{"compound": "hexagonal diamond Si", "system": "uniaxial strain ε = +0.5% along [1-100]", "method": "PET-OMat-S (machine-learned potential)", "lowest optical phonon at the zone centre (negative if imaginary) [cm⁻¹]": 118.7}
{"compound": "Ir3PdGeSi", "space_group": "Pmma, No. 51", "system": "9 GPa", "method": "GGA-PBE", "density of states within about 0.4 eV of the Fermi level [states/eV per atom]": 0.534}
{"compound": "bismuth arsenide (Bi3As5)", "space_group": "R3m, No. 160", "method": "GGA-PBEsol", "remark": "doubtful", "density of states within about 0.2 eV of the Fermi level [states/eV per atom]": 0.086}
{"compound": "tantalum oxide (Ta2O5)", "space_group": "Pbam, No. 55", "method": "mBJ", "calculated band gap [eV]": 4.3, "experimental value": "Ta2O5 (Amm2): band gap = 4.0 eV (powder, diffuse reflectance)"}
{"compound": "δ-NbN", "method": "GGA-PBE", "density of states within about 0.2 eV of the Fermi level [states/eV per atom]": 0.497, "mean Fermi velocity [10⁵ m/s]": 8.185, "energy relative to the wurtzite structure [meV/atom]": -212.2}
{"compound": "SnSc2Te4", "space_group": "I-4m2", "system": "at 4 GPa", "method": "GGA-PBE", "volume [Å³/atom]": 29}
{"compound": "intermetallic NiCoPd", "space_group": "P3m1, No. 156", "method": "SevenNet-0 (machine-learned potential)", "formation energy [eV/atom]": 0.1}
{"compound": "B2NAs", "space_group": "C2/m", "system": "-3% biaxial strain in the (001) plane", "method": "GFN1-xTB (tight binding)", "volume [Å³/atom]": 10}
{"compound": "MnAsP4", "space_group": "Pna21, No. 33", "method": "GGA-PBE", "magnetic moment [μB/atom]": 0.0}
{"compound": "Cs2PdBr3Cl", "space_group": "Amm2", "method": "GGA-PBEsol", "volume [Å³/atom]": 39}
{"compound": "Sn2ZrTiO6", "space_group": "P4mm", "system": "at 8 GPa", "method": "GGA-PBE", "lattice constant a [Å]": 5.536, "lattice constant c [Å]": 4.265, "density [g/cm³]": 6.003, "mean distance to the nearest neighbour [Å]": 1.997, "shortest distance from O to its first shell of neighbours [Å]": 1.735, "longest distance from O to its first shell of neighbours [Å]": 2.077}
{"compound": "Ge2SbInTe5", "space_group": "P3m1, No. 156", "method": "rev-vdW-DF2", "volume [Å³/atom]": 30}